DFT results

| Compound | Symmetry | System | Method | Remark | Result | observed |
|---|---|---|---|---|---|---|
| ordered Ge0.125Si0.875 | #160 | with the lattice vectors of SnSi7 | HSE06 hybrid DFT | - | calculated minimum direct band gap 1.874 eV | - |
| TiMnAl2 | #123 | - | LDA (VWN) | - | calculated bandgap 0.00 eV | - |
| Fr2CuAgO4 | #38 | - | HSE06 hybrid DFT | - | calculated bandgap 2.89 eV | - |
| Ga9NAs8 | #157 | +0.8% biaxial strain parallel to (10-10) | r2SCAN meta-GGA | - | lowest ω_opt(Γ) (< 0 if imaginary) 59.48 cm^-1 | - |
| CdInAlSe3Te | P1 | +1.2% uniaxial strain along [100] | r2SCAN meta-GGA | - | energy relative to the unstrained structure 0.368 meV atom⁻¹; uniaxial stress (+ tensile, − compressive) 0.340 GPa | - |
| Pb2SnSe3 | #164 | - | DFT (PBEsol) | - | mean atomic volume 27.7 A^3/atom | - |
| CdLa3O | #221 | ε_[110] = +2%, uniaxial | r2SCAN meta-GGA | - | mean atomic volume 26.5 A^3/atom | - |
| LaSnN | #129 | with the lattice vectors of LaSnO | DFT-LDA | - | calculated bandgap 0.00 eV | - |
| Cd2ZnSeTe2 | I-4m2 | - | HSE06 hybrid DFT | - | calculated minimum direct band gap 1.476 eV | - |
| ordered Sn0.25Si0.75 | #115 | ε_[100] = +3%, uniaxial | revM11 | - | calculated bandgap 4.41 eV | - |
| CsRb3H4Po4 | #44 | - | HSE06 hybrid DFT | doubtful | calculated minimum direct band gap 0.638 eV | - |
| RbRhO2 | #166 | - | DFT (PBEsol) | - | bulk modulus B 128 GPa | - |
| CoAlGe | P4/nmm | - | DFT-LDA | doubtful: it includes the strain energy of another functional's geometry | ΔEf -0.40 eV per atom | - |
| chalcopyrite AgAlSe2 | I-42d | - | r2SCAN+D3(BJ)-ATM | - | mean atomic volume 24.3 A^3/atom | volume 23.83 Å³/atom (diffraction) |
| Mg2ZnO3 | #164 | - | HSE06+BSE | - | index of refraction at 589 nm (excitons included) 1.900 | - |
| MgAl2GeN4 | #6 | - | r2SCAN meta-GGA | - | mh* (harmonic average over directions) 1.166 m₀ | - |
| SrFeCoSi2 | I-4m2 | - | DFT-LDA | doubtful: it includes the strain energy of another functional's geometry | ΔEf -0.55 eV per atom | - |
| PdIn2SnBi | #156 | - | DFT (PBEsol) | - | lowest ω_opt(Γ) (< 0 if imaginary) 56.29 cm^-1 | - |
| Ga2Se2Te | R3m | - | HISS | - | calculated bandgap 0.00 eV | - |
| Ge | P43212 | +3.38% shear strain between [110] and [001] | DFT (PBEsol) | without LO-TO splitting | highest Γ-point phonon frequency 283 cm^-1 | unstrained Ge (diamond, Fd-3m): highest zone-centre phonon 300.6 cm⁻¹ (Raman) |
| SrMgS2O8 | #148 | - | r2SCAN+D4 | - | lowest ω_opt(Γ) (< 0 if imaginary) 108.7 cm^-1; average electronic part of the relative permittivity 2.647; direction-averaged n(0) 1.627; ne − no -0.025 | - |
| BeCdSn2As4 | #82 | - | PET-OMAD-S (machine-learned potential) | without LO-TO splitting | highest Γ-point phonon frequency 490 cm^-1 | - |
| V2Ti2CN | #6 | - | DFT (PBEsol) | doubtful: it relaxed to a cell whose proportions differ from the given one's by over 8% | mean atomic volume 11.4 A^3/atom | - |
| CoZnSn2O6 | R3 | - | rigid-ion Morse (force field) | - | lowest ω_opt(Γ) (< 0 if imaginary) 130.8 cm^-1 | - |
| Ba2Sn3O8 | C2/m | - | rigid-ion Morse (force field) | - | isotropic shear modulus μ (Hill approximation) 33.96 GPa; E_Hill 90.43 GPa; Voigt-Reuss-Hill Poisson ratio ν_VRH 0.331; longitudinal acoustic velocity (polycrystalline average) 4.766 km s⁻¹; aggregate shear-wave velocity VS 2.394 km s⁻¹; Debye temperature derived from elastic moduli 314.9 K | - |
| Ca3BN3 | #123 | - | MACE-MPA-0 (machine-learned potential) | - | mean atomic volume 14.9 A^3/atom | volume 14.78 Å³/atom (diffraction) |
| YInGaAlAs4 | #6 | - | optPBE-vdW | - | ΔEf -0.48 eV per atom | - |
| NaLi2Ce3S6 | C2/m | - | DFT (PBEsol) | - | mean atomic volume 21.9 A^3/atom | - |
| Mg2Sc2Ni | #139 | - | DFT (PBEsol) | - | lowest ω_opt(Γ) (< 0 if imaginary) 117.9 cm^-1 | - |
| HfRhCuSi2 | #119 | - | r2SCAN+rVV10 | - | ΔEf -0.71 eV per atom | - |
| SrIr2O6 | P-31m | +1.8% shear strain between [11-20] and [1-100] | r2SCAN meta-GGA | doubtful; without LO-TO splitting | highest Γ-point phonon frequency 676 cm^-1 | - |
| scandium niobate | #30 | - | TASK | - | calculated bandgap 4.31 eV | ScNbO4 (monoclinic wolframite-type, P2/c): band gap 4.8 eV (powder, UV-vis diffuse reflectance) |